We ran DFT-r2SCAN on orthorhombic Ti2In2O7 in Pnma and found that its E_f is -2.60 eV per atom. When tetragonal Ga2Co5Mn in P4/mmm is calculated with DFT-r2SCAN, the max. atomic moment is 3.26 μ_B, the magnetization is 1.29 T, the spin polarization ratio at the Fermi energy (absolute value) is 4 % and the E(lowest non-FM order) − E(FM) is 103 meV per magnetic atom. We ran DFT-PBEsol on tetragonal MoSc in P4/nmm and found that its bulk modulus K is 101 GPa. We ran r²SCAN+rVV10 on the (10-1) surface of Li3Ba2NbN4 in C2/c and found that its surface energy γ is 0.78 J/m². We ran DFT-r2SCAN on tetragonal PdThSi(103) in I41md and found that its surface energy γ is 1.54 J/m². When monoclinic GaCa2GeN in P21/m (temperature: 300) is calculated with Boltzmann equation in PET-MAD, on a structure that the potential relaxed and DFT didn't, the mean LTC at room temperature (phonon Boltzmann equation, machine-learned force field) is 3.11 W/m·K, the BTE-calculated κ_latt in the direction of easiest heat flow at room temperature (ML interatomic potential) is 4.05 W/m·K, the smallest principal value of the MLIP-based BTE lattice thermal conductivity tensor at room temperature is 1.90 W/m·K, the ratio of κ_L along the most conductive direction to that along the least conductive at room temperature (Boltzmann transport, ML interatomic potential) is 2.13, the average isotopically pure lattice thermal conductivity at room temperature (BTE, machine-learning potential) is 3.15 W/m·K and the mean relative phonon linewidth at room temperature (BTE, machine-learning potential) is 2.41 %. When orthorhombic WTa in Cmmm is calculated with r²SCAN+rVV10, the calculated density is 18.20 g cm⁻³, the E_hull (compound itself excluded from the hull) is 45 meV per atom, the E_coh per atom is 8.43 eV per atom and the DOS at the Fermi level is 0.75 per eV per atom. We ran DFT-r2SCAN on cubic AlNi20B14(311) in Fm-3m (non-spin-polarized) and found that its surface energy γ is 2.21 J/m². We ran DFT-r2SCAN on rhombohedral Sn2Hf5 in R-3m and found that its average volume per atom is 21.7 Å³ per atom. When orthorhombic ZrSc2N in Immm is calculated with r²SCAN+rVV10, the E_f is -1.03 eV per atom. We ran DFT-r2SCAN on orthorhombic Sn2Sr5P6 in Pbam and found that its average volume per atom is 27.1 Å³ per atom. We ran DFT-r2SCAN on Zr2Cu2Si3 in Cmcm and found that its average volume per atom is 15.2 Å³ per atom. When the (001) surface of Sr2SnO4 in P42/ncm is calculated with DFT-r2SCAN, the surface energy γ is 0.84 J/m². We ran HSE06+D3 on monoclinic MgPbI4 in P2/m and found that its average volume per atom is 36.4 Å³ per atom. We ran DFT-r2SCAN on tetragonal Zn15MgGe16P32 in I-4 and found that its calculated density is 4.09 g cm⁻³, its E_hull (compound itself excluded from the hull) is 2 meV per atom and its E_coh per atom is 3.33 eV per atom. When Rb2MgSiTe4 in I-42m is calculated with r²SCAN+rVV10, the average volume per atom is 34.3 Å³ per atom. When monoclinic NbHf8Te7Se32 in C2/m is calculated with vdW-DF-cx, the E_f is -0.69 eV per atom. When orthorhombic Pt5Mg2Ge in Pbam is calculated with DFT-r2SCAN, the bulk modulus K is 190 GPa. When perovskite LuLaO3 (site: Lu) is calculated with PBEsol ΔSCF, scaled to measurement, the first 4f-to-5d absorption energy E_abs of Ce(III) is 2.60 eV. When orthorhombic ZnSrO2 in Pnma is calculated with DD-r²SCANH with spin-orbit coupling, the calculated band gap E_g is 5.06 eV. In the lab, ZnSrO2 (Pnma) shows a band gap of 3.95 eV (nanostructure, optical absorption edge). When tetragonal RuLaSi3 in I4mm is calculated with DFT-r2SCAN, the elongation of the equilibrium crystal shape is 1.17, the flatness of the minimum-surface-energy crystal shape is 1, the proportion of the equilibrium particle surface occupied by the dominant facet type is 41 %, the mean surface energy of the equilibrium morphology is 1.41 J/m², the E_f of a 5 nm nanoparticle is -0.529 eV per atom and the sphericity (Wulff construction) is 0.95. When tetragonal Ta(100) in P42/mnm is calculated with DFT-r2SCAN, the work function φ is 3.92 eV. When Ta (Im-3m) is measured, the work function is 4.1 eV (single crystal, (100) face, value recommended in a review of measurements). When interstitial Li in ZrSiO4 in I41/amd is calculated with DFT-r2SCAN, the interstitial lithium binding energy is -1.20 eV, the intercalation voltage for one added Li atom is -1.20 V, the relaxation volume of one Li interstitial is 8.4 Å³ and the Δμ_tot of the cell upon incorporation of a single Li atom is 0.99 μ_B. We ran DFT-r2SCAN on Ti3V3N in Fd-3m and found that its calculated band gap E_g is 0.00 eV.